Calculated properties

formula  space group  system  method  remark  computed minimum direct band gap [eV]  experiment
PbZrO3  I4/m  -  r2SCAN+rVV10  -  2.650  -
GeSi2N4  P2_1/m  uniaxial strain ε = -0.5% along [001]  HSE06@PBE  -  5.202  -
BaBrI  F-43m  at 4 GPa  HSE06  -  5.134  BaBrI (Pnma) at ambient pressure: band gap = 5.58 eV (measured exciton peak)
MoSeTe  -  free-standing 2D crystal, +1% in-plane biaxial strain  LDA  -  1.197  -
TlGa3AlP5 (thallium gallium aluminum phosphide)  R3m  -  PBEsol  -  0.577  -
TiSSe  P3m1  on the lattice of ZrSSe  rVV10  -  0.290  -
BaSe2 (barium selenide)  I4/mmm  -  LDA  -  0.943  -
InGaSSe  P-6m2  biaxial ε_∥ = -2%, (0001) plane  rVV10  -  0.878  -
SrCaSn2O6 (strontium calcium tin oxide)  Fm-3m  -  PBEsol  doubtful  1.481  -
LuBiAl2O6 (lutetium bismuth aluminum oxide)  P4/mmm  -  r2SCAN  -  3.337  -
MgSnO2 (magnesium tin oxide)  Pm  at 2.5 GPa  HSE06@PBE  -  2.265  -
BeCdNCl  P3m1  -  HSE06@PBE  -  1.512  -